First-principles data

AgSbSe (Pnma) by PET-OMAD-S (machine-learned potential) → volume 28.4 Å³ per atom
half-Heusler SnAuSc, under 8 GPa pressure by DFT-PBEsol → volume 20.6 Å³ per atom [observed: SnAuSc (F-43m) at ambient pressure: volume = 22.04 Å³/atom (diffraction)]
AsS2 (C2) by rVV10 → volume 23.7 Å³ per atom
Ca2SiGe3O10 (P-1) by rigid-ion Morse (force field) → volume 11.5 Å³ per atom
BiSn2Zn2P2As (C2) by DFT-PBEsol → volume 25.5 Å³ per atom
AgMgAs (P4/nmm) by rMS-RPBEl → volume 19.2 Å³ per atom [observed: AgMgAs (F-43m): volume = 20.25 Å³/atom (diffraction)]
chalcopyrite MgSiSb2 by DFT (LDA) → volume 29.5 Å³ per atom
Ca4NAsTe (Cmcm) by DFT (LDA) → volume 23.4 Å³ per atom
YAlB (Cmcm) by AM05 → volume 17.0 Å³ per atom
B5N2P2Sb (R3m) by DFT-PBEsol → volume 10.3 Å³ per atom
Pt5Rh (C2/m) by DFT-PBEsol → volume 14.8 Å³ per atom
LaBaS2F (P4/nmm), -0.5% (100) biaxial strain by PET-OMat-S (machine-learned potential) → volume 26.4 Å³ per atom